Crystal & Symmetry & Functional & Result & lab value \\
\hline
LaSi & Cmcm & PBEsol & volume 24.7 Å³/atom & LaSi (Pnma): volume = 25.16 Å³/atom (diffraction) \\
RbLaThTiO6 & P4/nmm & r2SCAN & density ρ 6.55 g cm⁻³; ΔE vs. competing phases 31 meV/atom; cohesive energy of the solid 6.73 eV per atom & - \\
monoclinic CsSc$_3$S$_5$ & P2$_1$/m, no. 11 & r²SCAN+rVV10 & K$_0$ 48 GPa & - \\
tetragonal K$_4$PtSn$_9$ & I4mm, no. 107 & r²SCAN+rVV10 & formation enthalpy -0.28 eV per atom & - \\
MgNiIr5CdB2 & P2/m & HSE06 & volume 13.1 Å³/atom & - \\
LuO(OH) & Amm2 & r2SCAN & volume 11.1 Å³/atom & - \\
orthorhombic Cs$_2$InAsTe & Pmna, no. 53 & r²SCAN+rVV10 & weighted surface energy of the Wulff shape 0.17 J m-2; fraction of the Wulff shape covered by the predominant {hkl} family 44 %; Wulff shape flatness 1.03; Wulff shape elongation 3.45; nanoparticle formation energy (size 5 nm) -0.732 eV per atom & - \\
orthorhombic Ba$_2$AgO$_3$ & Pbcm, no. 57 & r2SCAN & formation enthalpy -2.03 eV per atom & - \\